Simulation summary

1. monoclinic HfTiTaNbN₄ in P2/m, (1+1) SL: PBE mean atomic volume 10.7 Å³/atom
2. HfSeTe, two-dimensional crystal: PBE (remark: doubtful) work function Φ 4.76 eV
3. molybdenum disulfide, two-dimensional crystal, 180°-twisted bilayer with S in the hollow position: r2SCAN EA 4.23 eV
4. trigonal NaAlS₂ in P3m1: PBE mean atomic volume 23.8 Å³/atom
5. tetragonal lithium thiophosphate in I4̄2m: WC (remark: doubtful: it includes the strain energy of another functional's geometry) E_f -0.95 eV atom⁻¹
6. AgAu in P4/mmm, 1 + 1 superlattice: MACE-MPA-0 (machine-learned potential) mean atomic volume 18.0 Å³/atom
7. HfTi in P-6m2, 1 + 1 superlattice: PBEsol ρλ product along [001] 12.27 10⁻¹⁶ Ω m²
8. monoclinic PdPtTe₂ in P2₁/m: r²SCAN+rVV10 (remark: doubtful: it includes the strain energy of another functional's geometry) E_f -0.33 eV atom⁻¹
9. monoclinic CuAgPdSn in P2₁, (2+2) SL: r2SCAN D(E) averaged from about 0.4 eV below to about 0.4 eV above E_F 0.327 states/eV per atom
10. diamond cubic Si in Fd-3m: Tersoff (force field) mean atomic volume 20.0 Å³/atom [experiment: volume = 20.02 Å³/atom (diffraction)]
11. hexagonal ScInGa₂O₆ in P6̄m2, (2+2) SL: PBE mean atomic volume 11.8 Å³/atom
12. monoclinic TiSiN₂O in Cc: WC E_f -1.87 eV atom⁻¹
13. trigonal Pd₂Ni₂SeSTe₂ in P3m1, (1+1) SL: PBE mass per unit volume 7.900 g/cc, average nearest-neighbor distance ⟨d_NN⟩ 2.580 Å, lattice parameter a 3.908 Å, length of lattice vector c 11.07 Å, mean separation ⟨d⟩ between selenium and its 6 closest neighbors 2.644 Å, mean separation ⟨d⟩ between sulfur and its 6 closest neighbors 2.617 Å
14. Ce2TeI2, sheet, two layers, turned 180°, I over I: PBE+D3(BJ) work function Φ 3.79 eV
15. tetragonal AgCuNiIn in P4/mmm, (2+2) SL: PBEsol calculated energy gap 0.00 eV
16. monoclinic RuPtNi₂Si₄ in Pm, (1+1) SL: PET-OMat-S (machine-learned potential) Voigt–Reuss–Hill shear modulus 68.62 GPa, Young's modulus (Voigt–Reuss–Hill average) 182.1 GPa, highest Γ-point phonon frequency of the simulation cell 458.2 1/cm
17. orthorhombic Cd₄S₃Se in Amm2: PBE mean atomic volume 27.0 Å³/atom
18. BiSbSe₃, two-dimensional crystal, two monolayers stacked with a 180° twist, selenium above antimony: rev-vdW-DF2 EA 5.22 eV
19. monoclinic ScTaAlAs in Pm: optB86b-vdW (remark: doubtful: it includes the strain energy of another functional's geometry) E_f -0.46 eV atom⁻¹
20. NaCl-type aluminum phosphide: PBE calculated energy gap 0.00 eV [experiment: AlP (zincblende, F-43m): band gap = 2.43 eV (300 K, indirect)]
21. trigonal CdPbHg₂Se₄ in P3m1, (2+2) SL: PBEsol calculated energy gap 0.00 eV
22. eta-AuSn₄ in Ccce: PBEsol calculated energy gap 0.00 eV
23. tetragonal Ba₂Cd₂BiAsF₂ in P4mm, (1+1) SL: PBE bulk modulus 39 GPa
24. trigonal GaBNAs in P3m1: SevenNet-l3i5 (machine-learned potential) elastic stiffness constant C44 34.74 GPa, highest Γ-point phonon frequency of the simulation cell 743.6 1/cm